First-principles data

B3LYP predicts that Ti2Pt2GeSn in R3m has a theoretical band gap of 1.9 eV.
DFT-PBEsol predicts that Sr3Lu2Ag2O5Se2 in #139 has a wavenumber of the lowest-lying optical phonon at the Brillouin zone centre (negative if imaginary) of -96.07 1/cm.
DFT (LDA) gives GePbSi2C3Sn in #8 a ΔEf of 0.6 eV atom⁻¹.
AM05 predicts that LiNa2CuO2 in I4/mmm has a CBM effective mass of 2.02 m₀.
DFT (r2SCAN) predicts that HfMnCuRh in #216 (remark: without LO-TO splitting) has a highest Γ-point phonon frequency of 198 1/cm.
PET-OMat-S (machine-learned potential) predicts that TaNi5 in #65 (-2.25% biaxial strain parallel to (001), zero out-of-plane strain) (remark: without LO-TO splitting) has a highest Γ-point phonon frequency of 295 1/cm.
DFT (LDA) predicts that SrO in #216 (lattice parameters set to BaO values) has an εs of 9. In experiments on unstrained SrO (phase not stated), the static permittivity is 13.3 (ceramic, at 1 MHz).
DFT-PBEsol gives beta-cristobalite-type GeO2 in #122 a theoretical min. direct gap of 4.058 eV. Experiment gives GeO2 (rutile, P42/mnm) a band gap of 4.68 eV (10 K, optical absorption).
hybrid DFT (HSE06) gives YbNi4Au in #216 (remark: doubtful) an average volume per atom of 14 Å³/atom.
PET-OMAD-S+D3(BJ) (machine-learned potential) gives KAg2InCl6 in #148 a ΔEf of -1.1 eV atom⁻¹.
DFT-PBEsol gives BaAuNiGa in #160 an elastic Debye temperature θD of 152.0 K.
r²SCAN+rVV10 predicts that Sr4GeS5 in #79 has a CBM effective mass of 0.45 m₀.
SOGGA gives TaIrAl in #107 an average volume per atom of 15 Å³/atom.
DFT-PBEsol predicts that TiTaCu in #129 (lattice parameters set to TiWCu values) has a phonon resistivity ρph perpendicular to c at T = 300 K of 15.78 uOhm cm, a c-axis electron-phonon resistivity at 300 K of 48.30 uOhm cm, a λ of 0.565 and an electronic mean free path at T = 300 K of 3.887 nm.
DFT (r2SCAN) predicts that Au2Ag3 in #139 (P = 3 GPa) (remark: without LO-TO splitting) has a highest Γ-point phonon frequency of 152 1/cm.
DFT (r2SCAN) gives In5N2AsSb2 in #160 a mean density of states in a window of roughly ±0.2 eV centred on EF of 0.160 states/eV per atom.
AM05 gives BaCaTi2O6 in R3 an average electronic part of the relative permittivity of 4.866, a mean long-wavelength refractive index of 2.206 and an extraordinary minus ordinary refractive index of -0.234.
DFT (r2SCAN) gives WV2 in #227 a mean density of states in a window of roughly ±0.2 eV centred on EF of 0.496 states/eV per atom, a shear modulus (VRH average) of 100.4 GPa, an aggregate Young's modulus Y (VRH) of 265.6 GPa, a C11 of 392.0 GPa, a C12 of 178.8 GPa and a C44 of 96.45 GPa.
TPSS gives RbK3Na2As2 in #156 (remark: doubtful: it includes the strain energy of another functional's geometry) a ΔEf of -0.4 eV atom⁻¹.
r²SCAN+SOC predicts that IrRu2 in #139 (lattice parameters set to IrPt2 values) has a mean density of states in a window of roughly ±0.2 eV centred on EF of 1.065 states/eV per atom.
PBEsol+D3(BJ) predicts that hcp Ar (P = 8 GPa) has an average volume per atom of 22 Å³/atom.
hybrid DFT (HSE06) gives ordered BeSe0.4Te0.6 in #119 (P = 3 GPa) a theoretical min. direct gap of 2.573 eV.
r²SCAN-L predicts that ordered Sn0.1Si0.5Ge0.4 in #44 (remark: doubtful: it includes the strain energy of another functional's geometry) has a ΔEf of 0.1 eV atom⁻¹.
HISS gives Ga2SiO5 in #63 an average volume per atom of 10 Å³/atom.